Crystal; Space group; Case; Method; Remark; E_f [eV/atom]; observed
CrMoGe2O4; R-3m; 1 + 1 superlattice; r²SCAN; -; -1.50; -
Y4AlGaSn4; Pmmn; 2 + 2 superlattice; r²SCAN+D3(BJ); doubtful: it includes the strain energy of another functional's geometry; -0.70; -
NbCuNi; Imma; 1 + 1 superlattice; SevenNet-l3i5 (machine-learned potential); -; -0.07; -
Ti2FeIr; Fm-3m; -; LDA; doubtful: it includes the strain energy of another functional's geometry; -0.70; -
Sr2Li2BiSbTe6; Pm; 1 + 1 superlattice; GGA-PBEsol; -; -0.84; -
Nb3Te; Pm-3n; -; AM05; -; -0.20; -
Zr2TaAu; P4/mmm; -; HSE; doubtful: it includes the strain energy of another functional's geometry; -0.23; -
Ag2Cd2InGa; Pm; -; MACE-MPA-0 (machine-learned potential); -; 0.00; -
CrFe2Co; I-4m2; -; PET-OMat-S (machine-learned potential); -; 0.04; -
MgCdSe2; C2/m; -; HSE; doubtful: it includes the strain energy of another functional's geometry; -0.99; -
NbMoW6; Pmmn; 2 + 2 superlattice; PET-OMat-S (machine-learned potential); -; -0.03; -
Ba2SnPbO6; P4/mmm; 1 + 1 superlattice; r²SCAN+rVV10; -; -2.26; -
rock-salt InSe; Fm-3m; -; GGA-PBEsol; -; -0.44; InSe (R3m): formation enthalpy = -118 kJ/mol (at 298 K)
ZnCdTi2O6; R3; 1 + 1 superlattice; BEEF-vdW; -; -2.34; -
Li2Nb2FeRuPb2; P-4m2; 2 + 2 superlattice; HSE; -; 0.07; -
Fe2Pt2NiAuCu2; P-4m2; 2 + 2 superlattice; r²SCAN; -; -0.16; -
Sc2AuTl; P4/mmm; -; SevenNet-l3i5 (machine-learned potential); -; -0.54; -
Ti2Al3Pt3; R-3m; 2 + 2 superlattice; HSE; -; -0.81; -
LaSc2Si; Cmcm; -; GGA-PBEsol; -; -0.45; -
PdB; Pnma; -; AM05; doubtful: it includes the strain energy of another functional's geometry; -0.08; -
Zr2Ti2TeSSe6; Pm; 1 + 1 superlattice; r²SCAN+D3(BJ); -; -1.36; -
LaAg2AlPb; I4mm; 1 + 1 superlattice; r²SCAN; -; -0.38; -
rock-salt InN; Fm-3m; -; rev-vdW-DF2; -; 0.15; InN (P63mc): formation enthalpy = -4.8 kcal/mol, or -0.104 eV/atom (298 K)
Cr3Si-type V3Pt; -; -; r²SCAN; -; -0.49; -